{"compound": "Ge3MgSe4", "space_group": "R3", "method": "B3LYP", "computed energy band gap [eV]": 2.24}
{"compound": "Nb6InSn", "space_group": "Pm-3", "method": "PBEsol", "computed energy band gap [eV]": 0.00}
{"compound": "Sb2Zn", "space_group": "P43212", "system": "(101) facet", "method": "r²SCAN+rVV10", "specific surface energy [J m-2]": 0.61}
{"compound": "Ba10Te24Th", "space_group": "P422", "method": "r²SCAN+rVV10", "volume per atom [Å³/atom]": 38.5}
{"compound": "Al32O47", "space_group": "P2", "method": "r2SCAN", "ρ [g/cm^3]": 3.95, "energy relative to competing phases [meV atom⁻¹]": 25, "cohesive energy [eV per atom]": 6.40}
{"compound": "thallium(I) oxide", "space_group": "R-3m", "method": "r²SCAN+rVV10", "volume per atom [Å³/atom]": 22.6, "experiment": "volume = 22.51 Å³/atom (diffraction)"}
{"compound": "CaCuO2", "space_group": "P4/mmm", "system": "start: r²SCAN", "method": "G0W0 from r²SCAN", "r2SCAN+G0W0 band gap [eV]": 1.68, "smallest same-spin direct gap from G0W0 on top of r²SCAN [eV]": 2.48, "spin splitting of the conduction band edge (r2SCAN+G0W0) [eV]": 0.00, "VBM spin splitting from G0W0 with an r2SCAN starting point [eV]": 0.00, "experiment": "band gap = 1.5 eV"}
{"compound": "Ca3Pd", "space_group": "Pnma", "system": "(010) facet", "method": "r2SCAN", "work function Φ [eV]": 2.68}
{"compound": "ZnSnSb2", "space_group": "I-42d", "method": "r²SCAN+rVV10", "shear modulus of elasticity [GPa]": 27, "elastic modulus (E) [GPa]": 69}
{"compound": "S6ScTa2", "space_group": "P-31m", "method": "r²SCAN+rVV10", "heat of formation [eV per atom]": -1.32}
{"compound": "Be4HgSe3Te", "space_group": "R3m", "system": "temperature: 300", "method": "Boltzmann equation in PET-MAD, on a structure that the potential relaxed and DFT didn't", "average κL at 300 K (MLIP, BTE) [W m-1 K-1]": 14.19, "maximum directional lattice thermal conductivity κ_lat at T = 300 K (BTE with MLIP force constants) [W m-1 K-1]": 19.41, "smallest eigenvalue of κ_lat (ML potential, phonon BTE, T = 300 K) [W m-1 K-1]": 3.75, "κph anisotropy ratio (max/min, 300 K, MLFF + BTE)": 5.17, "direction-averaged LTC in the isotopically pure limit at 300 K (MLP-based phonon BTE) [W m-1 K-1]": 17.47, "average phonon broadening relative to mode frequency at 300 K from the BTE with a machine-learning force field [%]": 0.52}
{"compound": "AgNbO3", "space_group": "R3c", "method": "r2SCAN", "volume per atom [Å³/atom]": 12.3, "experiment": "AgNbO3 (Pbcm): volume = 12.15 Å³/atom (292 K, diffraction)"}
{"compound": "TaVO4", "space_group": "Cmmm", "method": "r²SCAN+U", "heat of formation [eV per atom]": -2.92}
{"compound": "Co3GeSi5", "space_group": "P3m1", "method": "PBEsol", "shear modulus of elasticity [GPa]": 67, "elastic modulus (E) [GPa]": 179}
{"compound": "Pt3S2Se", "space_group": "P42/mmc", "system": "temperature: 900, bands: hse06, carriers: holes, doping: 19", "method": "AMSET without the carriers' screening of phonons (r²SCAN's bands fitted to HSE06's, with spin-orbit coupling)", "μp at 900 K from AMSET [cm2/V·s]": 32, "second-best-axis μp at 900 K computed with AMSET [cm2/V·s]": 39, "POP share of the total hole scattering rate at 900 K (pure crystal) [%]": 81, "hole POP scattering rate at 900 K (undoped crystal) [per ps]": 45.3, "μp from AMSET at 900 K and 10¹⁹ holes/cm³ [cm2/V·s]": 25, "p-type conductivity at p = 10¹⁹ cm⁻³ and 900 K (AMSET) [S/cm]": 39}
{"compound": "Ni2GeO4", "space_group": "Fd-3m", "method": "r²SCAN+U", "maximum local magnetic moment [Bohr magnetons]": 1.70, "saturation magnetisation μ_0M_s [T]": 0.00, "E(lowest non-FM order) − E(FM) [meV per magnetic atom]": -3, "experiment": "ordered moment = 2.2 μB (spinel, for Ni, neutron diffraction)"}
{"compound": "At3NaPb", "space_group": "Imm2", "method": "HSE06", "computed energy band gap [eV]": 2.25}
{"compound": "CsHg2AlTe4", "space_group": "P3121", "system": "(01-13) surface", "method": "r2SCAN", "specific surface energy [J m-2]": 0.20}
{"compound": "O12Pb2Si3Te2", "space_group": "P213", "method": "HSE06", "computed minimum direct band gap [eV]": 5.09, "computed band gap with SOC [eV]": 4.83}
{"compound": "BeO3Si", "space_group": "C222", "method": "r2SCAN", "shear modulus of elasticity [GPa]": 92, "elastic modulus (E) [GPa]": 226}
{"compound": "InKPSb3", "space_group": "Pnma", "system": "temperature: 300, bands: hse06, carriers: electrons, doping: 19", "method": "strained cells' levels (r²SCAN, without spin-orbit coupling)", "electron DP constant [eV]": 3.2}
{"compound": "corundum-type Ti2O3", "space_group": "R-3c", "method": "r2SCAN", "bulk modulus B [GPa]": 231, "experiment": "bulk modulus = 208 GPa"}
{"compound": "AlAuS2", "space_group": "I-42d", "method": "r2SCAN", "ρ [g/cm^3]": 5.74, "energy relative to competing phases [meV atom⁻¹]": 146, "cohesive energy [eV per atom]": 3.94}
{"compound": "molybdenum trioxide", "space_group": "P63", "method": "HSEsol", "ε_inf": 5.18, "frequency of the lowest Γ-point optical mode [cm⁻¹]": 159, "highest phonon frequency at Γ with the non-analytical term correction [cm⁻¹]": 1039, "experiment": "MoO3 (Pnma): electronic permittivity = 5.31"}
{"compound": "calcite-type titanium borate", "method": "r2SCAN", "magnetization M [Bohr magnetons per atom]": 0.20}
{"compound": "Sb2SiO5", "space_group": "C2/c", "method": "r²SCAN+rVV10", "energy relative to competing phases [meV atom⁻¹]": 27}
{"compound": "BaCaMgTe3", "space_group": "Pnma", "method": "r2SCAN", "shear modulus of elasticity [GPa]": 17, "elastic modulus (E) [GPa]": 41}
{"compound": "NdPrTe2", "space_group": "P-3m1", "method": "r²SCAN+rVV10", "heat of formation [eV per atom]": -1.66}
{"compound": "Al4C3LuN", "space_group": "P3m1", "method": "r2SCAN", "heat of formation [eV per atom]": -0.68}
{"compound": "Ag3TaSe2S2", "space_group": "Pmn21", "system": "(110) surface", "method": "r²SCAN+rVV10", "specific surface energy [J m-2]": 0.25}
{"compound": "Ir3Lu5", "space_group": "P63/mcm", "system": "(11-22) facet", "method": "r2SCAN", "work function Φ [eV]": 3.35}
{"compound": "half-Heusler titanium nickel tin", "method": "r²SCAN's bands fitted to HSE06's (with spin-orbit coupling)", "Eg used (HSE06+SOC) [eV]": 0.61}